{"compound": "intermetallic Fe₃Sn", "space_group": "Pmmn", "method": "r²SCAN", "maximum local moment m_max [μB]": 2.84, "saturation magnetization [T]": 1.66, "unsigned degree of spin polarisation at EF [%]": 32, "FM stabilisation energy against the most favourable competing order [meV per magnetic atom]": 20, "experiment": "Fe3Sn (P63/mmc): ordered moment 2.2 μB (for Fe, saturation magnetisation), saturation magnetisation 1.48 T (300 K)"}
{"compound": "manganese iridium oxide Mn₂IrO₆", "space_group": "C2/m", "method": "r2SCAN+U", "maximum local moment m_max [μB]": 2.77, "saturation magnetization [T]": 0.63, "unsigned degree of spin polarisation at EF [%]": 77, "FM stabilisation energy against the most favourable competing order [meV per magnetic atom]": 5}